compound & symmetry & system & theory & computed E$_g$^dir [eV] & experiment \\
\hline
C$_2$Si & P3m1 & -3.6% biaxial strain in the (0001) plane & DFT-PBE & 2.741 & - \\
CuLiS & F-43m & at 8 GPa & PBEsol+U & 1.918 & - \\
Ag$_3$AsS$_3$ (silver thioarsenite) & R3c & -3.6% biaxial strain in the (0001) plane, other dimensions held & DFT-r2SCAN & 1.481 & unstrained Ag3AsS3 (R3c): smallest direct gap = 2.17 eV (optical absorption) \\
InGaTe2 & P-6m2 & - & HSE03 & 0.787 & - \\